First-principles data

PBEsol gives Ag3MgCa4Sr4 (space group P1, No. 1) an enthalpy of formation of -0.1 eV atom⁻¹. HSE06 gives a Sb substitutional on S (Sb_S) (site 2 of 2) in ScCsS2 (space group R3m, No. 160) (site fraction 1/14) (remark: doubtful: it includes the strain energy of another functional's geometry) a substitutional energy of 3.9 eV. vdW-DF gives the (010) surface of PtIr2 (space group Cmcm, No. 63) (11.6-Å-thick slab) (remark: doubtful: it includes the strain energy of another functional's geometry) a surface formation energy of 2.1 J m-2. MACE-MPA-0 (machine-learned potential) gives a vanadium substitutional on Nb (14-fold site) in FeNb4Ta3 (space group P4/mmm, No. 123) (site fraction 1/16) a substitutional energy of 0.2 eV. AM05 predicts that the (100) surface of SnLa3Sb2 (space group Immm, No. 71) (9.0-Å-thick slab) has a DOS within ~0.2 eV of E_F of 0.410 states/eV per atom. LDA gives the (311) surface of gamma′-Ni3Al (space group Pm-3m) (5.3 Å film) a magnetization M of 0.2 Bohr magnetons per atom. PET-MAD-S 1.6 (machine-learned potential) gives HgAg2I4 (space group I-42m, No. 121) a cell volume per atom of 38 A^3/atom. Experimentally, HgAg2I4 (I-4) has a volume of 36.01 Å³/atom (diffraction). SG4 predicts that Ga5NAs4 (space group Imm2, No. 44) has a DOS within ~0.4 eV of E_F of 0.035 states/eV per atom. r2SCAN gives the (110) surface of Mo4WTa5 (space group P4/mmm, No. 123) (9.0-Å-thick slab) a work function φ of 4.7 eV. PBEsol gives the (11-20) surface of AlZr2C (space group R-3m, No. 166) (4.9-Å-thick slab) a work function φ of 3.5 eV. HISS predicts that Mn3B2 (space group P4/mbm, No. 127) has a DOS within ~0.2 eV of E_F of 0.318 states/eV per atom, a spin polarisation of the electronic states near the Fermi level of -18.60 % and a maximum local spin moment of 3.396 μB. HSE06 gives the (001) surface of InCuAu3 (space group P2_1/c, No. 14) (8.3-Å-thick slab) a work function φ of 4.4 eV.